First-principles data

SnSiC2 [P6_3mc], -1.5% uniaxial strain along [11-20] by DFT (PBEsol) => calculated direct band gap 2.269 eV
orthorhombic tridymite (silicon(IV) oxide) [C222_1], +1% uniaxial strain along [001] by MACE-MPA-0 (machine-learned potential) => V/N 16 Å³/atom [observed: unstrained SiO2 (C2221): volume = 15.08 Å³/atom (diffraction)]
Ca2MgH4P2O10 [P-1], -1% biaxial strain in the (001) plane by MACE-MPA-0 (machine-learned potential) => strain energy per atom 1.090 meV atom⁻¹, mean in-plane normal stress in the tension-positive convention -1.750 GPa
HfSiC2 [P3m1], +2% uniaxial strain along [0001] by DFT (PBEsol) => average lateral strain -0.650 %
cadmium monoxide, 2D sheet by DFT (PBEsol) (remark: doubtful: it includes the strain energy of another functional's geometry) => E_form -0.7 eV atom⁻¹
Ca6MgTl [R-3m], -3% biaxial strain in the (0001) plane by SevenNet-l3i5 (machine-learned potential) => V/N 33 Å³/atom
SnGe2Si3N8 [C2/m], +2.4% uniaxial strain along [100] by DFT (PBEsol) => strain energy per atom 7.579 meV atom⁻¹, axial stress under uniaxial loading (tensile positive) 10.35 GPa
CaPbTi2O6 [Pmm2] by revTPSS (remark: doubtful) => average electron effective mass 0.85 m_e
alpha-Ti [P63/mmc] by spline MEAM (force field) => modulus of rigidity (Hill average) 47.98 GPa, E_VRH 126.1 GPa, second-order elastic constant C11 175.6 GPa, second-order elastic constant C12 97.05 GPa, second-order elastic constant C13 74.28 GPa, second-order elastic constant C33 176.1 GPa [observed: shear modulus = 43.8 GPa (293 K), Young's modulus = 116 GPa (α, hcp, annealed), C11 = 162.4 GPa (single crystal), C12 = 92 GPa (hcp, single crystal, 298 K), C13 = 69 GPa (hcp, single crystal, 298 K), C33 = 180.7 GPa (hcp, single crystal, 298 K)]
In2GaAlO6 [Cm], +3% biaxial strain in the (001) plane by DFT (LDA) (remark: doubtful) => directional harmonic mean hole mass ⟨1/mh*⟩⁻¹ 1.701 m_e
zinc-blende ZnS [F-43m] by PET-OMAD-S+D3(BJ) (machine-learned potential) (remark: without LO-TO splitting) => highest-frequency Γ mode without LO–TO splitting 293 cm⁻¹ [observed: highest zone-centre phonon = 277 cm⁻¹ (Raman scattering at room temperature)]
Ga2In2PSb3 [R3m] by DFT (PBE) => V/N 31 Å³/atom
powellite (calcium molybdenum oxide), -1.5% biaxial strain in the (001) plane by HSE06@PBE => calculated VBM–CBM gap 5.3 eV [observed: unstrained CaMoO4 (I41/a): band gap = 3.87 eV (powder, optical band gap)]
CoAgCu [P3m1], +3% shear strain between [11-20] and [0001] by DFT (PBEsol) => net magnetization 0.0 μ_B/atom
Cd2Mg6S5Se3 [P3m1], +1.5% biaxial strain in the (0001) plane by DFT (PBEsol) => length of lattice vector a 4.170 Å, lattice parameter c 26.30 Å, density 3.220 g cm⁻³, avg. NN distance rNN 2.490 Å, minimum distance from S to its nearest neighbors 2.440 Å, longest S bond length in the first coordination shell 2.536 Å
Hg3SiO5 [P4/nmm] by MACE-MPA-0 (machine-learned potential) => E_form -1.2 eV atom⁻¹
Li4GeCO6 [C2], at 8 GPa by DFT (r2SCAN) => unit cell dimension b 5.220 Å, lattice parameter c 5.364 Å, density 3.270 g cm⁻³, avg. NN distance rNN 1.616 Å, minimum distance from O to its nearest neighbors 1.260 Å, longest O bond length in the first coordination shell 1.906 Å
Pb3Se2Te [C2/m], C2/m order by PET-OMat-S (machine-learned potential) => E_form -0.5 eV atom⁻¹
WReS4 [P2_1/m] by rev-vdW-DF2 => length of lattice vector a 5.695 Å, unit cell dimension b 3.174 Å, lattice parameter c 12.24 Å, density 7.532 g cm⁻³, avg. NN distance rNN 2.397 Å, lattice angle β of the conventional cell 96.84 °
TaMo3S4Se4 [P3m1], +1% biaxial strain in the (0001) plane by GFN1-xTB (tight binding) (remark: doubtful: it relaxed to a cell whose proportions differ from the given one's by over 8%) => density of electronic states g(E) within roughly 0.4 eV on either side of the Fermi level 0.274 states/eV per atom, strain energy per atom 2.074 meV atom⁻¹, mean in-plane normal stress in the tension-positive convention 1.699 GPa
PbCaFe2O6 [P4/mmm] by DFT (PBE) => density 6.683 g cm⁻³, avg. NN distance rNN 2.064 Å, length of lattice vector a 3.835 Å, lattice parameter c 7.685 Å, mean distance d_avg of the 12 nearest atoms from the Pb site 2.755 Å
CdZnS2 [Pm], +0.75% biaxial strain in the (001) plane by PET-OMat-S (machine-learned potential) => strain energy per atom 0.889 meV atom⁻¹, mean in-plane normal stress in the tension-positive convention 0.814 GPa
HfMo5CN5 [P3m1], -3% biaxial strain in the (11-20) plane by DFT (r2SCAN) => length of lattice vector a 2.846 Å, lattice parameter c 16.61 Å, density 10.28 g cm⁻³, avg. NN distance rNN 2.149 Å, minimum distance from C to its nearest neighbors 2.142 Å, longest C bond length in the first coordination shell 2.167 Å
Hf6GaSn [P-6m2] by PET-OMat-S (machine-learned potential) => E_form -0.2 eV atom⁻¹